PBE+D3 predicts that lanthanum at the cadmium position in Zn2CdO3 (space group P3m1) (1 in 4) has a calculated largest spacing between adjacent energy levels near the Fermi level of 0.528 eV and a calculated energy separation between the highest filled and lowest empty states of 0.000 eV. HSE06@PBE gives a neutral oxygen vacancy (next to 2 Ge and 1 Si) in ordered Ge0.5Si0.5O2 (space group Cmmm) (24-atom cell) a calculated largest spacing between adjacent energy levels near the Fermi level of 3.191 eV and a calculated energy separation between the highest filled and lowest empty states of 3.191 eV. In experiments on unstrained GaSe (R3m), the band gap is 2.0 eV. optB88-vdW predicts that γ-gallium monoselenide (space group R3m) (under -1.5% of biaxial strain in the (0001) plane) has a calculated largest spacing between adjacent energy levels near the Fermi level of 1.170 eV and a calculated energy separation between the highest filled and lowest empty states of 1.170 eV. DFT-PBEsol gives a neutral Se-on-S antisite (site 2 of 3) in Cd4S3Se (space group P3m1) (32-atom cell) a calculated largest spacing between adjacent energy levels near the Fermi level of 0.737 eV and a calculated energy separation between the highest filled and lowest empty states of 0.737 eV. DFT (r2SCAN) predicts that gallium at the cadmium position (site 1 of 5) in Zn3Cd5S4Se4 (space group Cm) (10% Ga) has a calculated largest spacing between adjacent energy levels near the Fermi level of 1.008 eV and a calculated energy separation between the highest filled and lowest empty states of 0.000 eV. Experimentally, CdSnO3 (Pnma) has an optical gap of 3.0 eV (at an unstated temperature). DFT (r2SCAN) predicts that cadmium metastannate (CdSnO3) (space group R32) has a calculated largest spacing between adjacent energy levels near the Fermi level of 1.082 eV and a calculated energy separation between the highest filled and lowest empty states of 1.082 eV. DFT (r2SCAN) gives carbon at the arsenic position (site 1 of 6) in ordered Ga0.5Al0.5As (space group P3m1) (1 in 18) a calculated largest spacing between adjacent energy levels near the Fermi level of 1.398 eV and a calculated energy separation between the highest filled and lowest empty states of 0.000 eV. DFT-PBE predicts that Ta2LiNaO6 (space group R3) has a calculated largest spacing between adjacent energy levels near the Fermi level of 3.351 eV and a calculated energy separation between the highest filled and lowest empty states of 3.351 eV.